Simulation summary

According to rigid-ion Morse (force field), rhombohedral Mg₂GeSiO₆ [R3] has a bulk modulus B_0 of 194 GPa. According to DFT (PBE), cubic selenium [Pm3̄m] has a bulk modulus B_0 of 71 GPa. In experiments on Se (P3121), the bulk modulus is 8.3 GPa (298 K). According to MACE-MPA-0 (machine-learned potential), rhombohedral La₅ScO₉ [R3] has a bulk modulus B_0 of 83 GPa. At the DFT (PBEsol) level, cubic rhenium trioxide shows a bulk modulus B_0 of 259 GPa. In experiments on it, the bulk modulus is 200 GPa (isothermal, linear PV fit). At the DFT (PBE) level, orthorhombic Sn₂GeSiO₈ [Cmmm] shows a bulk modulus B_0 of 204 GPa. At the DFT (PBE) level, rock-salt ZrN [Fm-3m] shows a bulk modulus B_0 of 250 GPa. In the lab, ZrN (Fm-3m) shows a bulk modulus of 216 GPa (single crystal, from measured single-crystal elastic constants). At the DFT (r2SCAN) level, niobium metal shows a bulk modulus B_0 of 180 GPa. Experimentally, Nb (Im-3m) has a bulk modulus of 170.2 GPa (bcc). According to DFT (r2SCAN), tetragonal In₄P₃As [I4̄2m] has a bulk modulus B_0 of 66 GPa.